{"compound": "Rb3Co2PaO6", "space_group": "C2/m", "method": "r2SCAN+U", "computed bandgap [eV]": 2.9}
{"compound": "ZnInGaO4", "space_group": "Cmcm", "method": "GW (G₀W₀@r2SCAN)", "computed bandgap [eV]": 3.2, "observed": "ZnInGaO4 (R-3m): band gap = 3.27 eV (powder, optical gap)"}
{"compound": "Ca₃Cr₂O₁₂Ti₃", "space_group": "Ia3̄d", "method": "HSE", "computed bandgap [eV]": 4.5}
{"compound": "CPbSc₃", "space_group": "Pm3̄m", "method": "r²SCAN", "computed bandgap [eV]": 0.0}
{"compound": "I₄SnSr", "space_group": "C2/m", "method": "HSE", "computed bandgap [eV]": 2.9}
{"compound": "RbAuZrS3", "space_group": "P21/m", "method": "r2SCAN+rVV10", "computed bandgap [eV]": 0.5}
{"compound": "FMo₂O₇Sm", "space_group": "P2/c", "method": "HSE", "remark": "4f levels left out", "computed bandgap [eV]": 4.6}
{"compound": "Hf5Al3", "space_group": "P63/mcm", "method": "r²SCAN", "computed bandgap [eV]": 0.0}